Simulation summary

[r²SCAN] ordered RhGa0.5Al0.5 in No. 123: heat of formation = -0.9 eV/atom
[HSE] CuTlSi2As4 in No. 82: average volume per atom = 23 Å³ per atom
[r2SCAN+rVV10] K2SrAu3Sb3 in P63/mcm: current spin polarization (I_maj − I_min)/(I_maj + I_min) = 0.0 %, rms group velocity of electrons at the Fermi energy = 4.50 10⁵ m/s, smallest principal value of the plasma frequency tensor = 0.69 eV, resistivity × mean free path (ρλ) = 23.0 10⁻¹⁶ Ω m², ρλ along the best axis = 16.1 10⁻¹⁶ Ω m², worst-axis ρλ product = 179.4 10⁻¹⁶ Ω m²
[r²SCAN] KNa2LuF6 in No. 4: density = 4.17 g/cm³, energy of cohesion = 4.79 eV/atom
[r²SCAN] K2PtCl4 in P4/mmm: average volume per atom = 29 Å³ per atom [lab value: volume = 29.23 Å³/atom (diffraction)]
[r2SCAN+rVV10] AgI in Fm-3m: calculated min. direct gap = 3.12 eV [lab value: AgI (wurtzite, P63mc): band gap = 2.8 eV (300 K)]
[r2SCAN+rVV10] Li3PO2S2 in No. 7: heat of formation = -1.8 eV/atom
[r2SCAN+rVV10] Na2Cd2TeO6 in C2/m: net spin moment = 0.0 μB per atom
[scattering in proportion to the density of states in r2SCAN with spin-orbit coupling] Tl3NbS4 in I-43m, temperature: 600, doping: 21: Seebeck coefficient at 600 K and an electron concentration of 10²¹ cm⁻³ with a scattering rate proportional to the density of states = -4 uV/K, p-type Seebeck coefficient S (p = 10²¹ cm⁻³, T = 600 K, τ⁻¹ ∝ DOS) = 97 uV/K
[r2SCAN+rVV10, from the optical spectrum] KMgHg2P in No. 129: plasma frequency ω_p of the free electrons = 3.37 eV
[r²SCAN] Pd4ZnAl3 in No. 229: density = 8.40 g/cm³, formation energy with respect to competing phases = 26 meV per atom, energy of cohesion = 4.40 eV/atom, D(E_F) = 0.32 per eV per atom
[r²SCAN] ScReC2 in No. 194: density = 9.90 g/cm³, formation energy with respect to competing phases = 1 meV per atom, energy of cohesion = 7.15 eV/atom, D(E_F) = 0.05 per eV per atom
[r2SCAN+rVV10] PbCdGeS4 in No. 82: frequency of the lowest Γ-point optical mode = 23 1/cm, maximum phonon frequency ω_max at Γ (with NAC) = 415 1/cm
[r2SCAN with independent particles and HSE06's gap, where absorption reaches 1 per μm] As2P2S4 in No. 15 (remark: by direct transitions alone, 0.17 eV above the indirect gap): absorption onset (α = 1 μm⁻¹) = 2.97 eV
[r2SCAN+rVV10] Hg2Ta2O7 pyrochlore: net spin moment = 0.0 μB per atom
[HSE] Cs2IrTlH6 in No. 225: heat of formation = -0.3 eV/atom
[anisotropic Eliashberg theory in PBEsol] Ti2NH in R-3m: superconducting transition temperature from anisotropic Eliashberg theory = 0.0 K
[r²SCAN] Nd4Ti4O9Se5 in Amm2: heat of formation = -2.9 eV/atom
[HSE] ScBrF2 in No. 123: calculated electronic band gap = 4.4 eV
[r²SCAN] LaRhC2 in No. 38: r2SCAN electron-phonon resistivity at room temperature in the lowest-resistivity direction = 73.09 μΩ·cm, r2SCAN electrical resistivity anisotropy ratio (max/min) = 1.58, r2SCAN electron-phonon resistivity at 77 K in the Ziman approximation = 9.58 μΩ·cm, temperature coefficient of the phonon-limited resistivity at room temperature in r2SCAN = 0.418 % per K, Drude relaxation time at room temperature (r2SCAN) = 23.9 fs, plasma energy ħω_p (r2SCAN) = 1.54 eV
[HSE06+D3] LiSi2P3 in No. 44: calculated min. direct gap = 0.71 eV, density = 2.39 g/cm³
[r²SCAN] TlAu(CN)4 in C2/m: net spin moment = 0.0 μB per atom
[G₀W₀@HSE06] HfGeTe4 in No. 31, start: HSE06: smallest direct quasiparticle gap from G0W0 on top of HSE06 = 1.34 eV, difference between the lowest direct and fundamental band gaps (E_dir − E_g) from G₀W₀ on top of HSE06 = 0.11 eV
[GGA-PBEsol] vanadium monosulfide in No. 62: heat of formation = -1.1 eV/atom [lab value: VS (phase not stated): formation enthalpy = -188 kJ/mol (298 K)]